rSCAN run on CrSiTe3 (space group R-3, rhombohedral), free-standing 2D crystal, 1 layer finished: calculated band gap = 0.71 eV; vs experiment: bulk CrSiTe3 (layered rhombohedral R-3): band gap = 0.4 eV (single crystal, 300 K, UV-visible absorption)
DFT (PBEsol) run on Y2C (space group P-3m1, trigonal) finished: calculated band gap = 0.00 eV; vs experiment: Y2C (R-3m): band gap = 0 eV (metallic, no gap)
optB88-vdW run on As4S3O (space group P1, triclinic) (remark: doubtful: the gap is so narrow that the bands may be crossed or inverted) finished: calculated band gap = 0.09 eV
GW (G₀W₀@r2SCAN) run on CsBr, (10-10) thin film, about 13 Å thick (remark: doubtful) finished: calculated band gap = 6.37 eV
vdW-DF2 run on TiZr3La4Si4 (space group I-42m, tetragonal) finished: calculated band gap = 0.00 eV
r2SCAN+rVV10 run on dehydroxylated pyrophyllite (Al2Si4O11) (space group P-1, triclinic), free-standing 2D crystal, 1 layer finished: calculated band gap = 5.07 eV
WC run on Zn6SiGe2O12 (space group P1, triclinic) finished: calculated band gap = 2.29 eV
HSE12s+SOC run on Ga6YCa2, (10-10) thin film, about 13 Å thick ({11-20} on the underlying hexagonal axes) finished: calculated band gap = 0.00 eV